Calculated properties

Within hybrid DFT (HSE06), HfSnO4 (No. 65) ((001) plane strained biaxially by +1%) is found to have a theoretical minimum direct band gap of 3.757 eV.

As measured, BaBrI (Pnma) has an optical gap of 5.35 eV (exciton peak in VUV luminescence excitation spectrum). Within HSE06@PBE, BaBrI (No. 156) is found to have a theoretical minimum direct band gap of 4.949 eV.

SnSi5Ge6 (No. 8) was studied in AM05, where its theoretical minimum direct band gap equals 0.300 eV.

Within DFT (PBE), ordered Sc0.6Al0.4N (No. 166) (under uniaxial strain of +1.5% in the [11-20] direction, other dimensions fixed) is found to have a theoretical minimum direct band gap of 1.539 eV.

In experiments on GaAlO3 (alloy, R-3c), the band gap is 6.45 eV (film, XPS energy-loss onset). GaAlO3 (No. 146) was studied in DFT (PBE), where its theoretical minimum direct band gap equals 3.726 eV.

Within DFT-LDA, ordered Sn0.25Ge0.75O2 (No. 71) (uniaxial strain ∥ [010]: +1.6%) is found to have a theoretical minimum direct band gap of 1.053 eV.

Na3YBr6 (No. 225) (under 4 GPa) was studied in PBE0@PBE, where its theoretical minimum direct band gap equals 4.950 eV.

Within HSE06@PBE, Ga2AlB3N6 (No. 38) (under 1.5 GPa) is found to have a theoretical minimum direct band gap of 3.578 eV.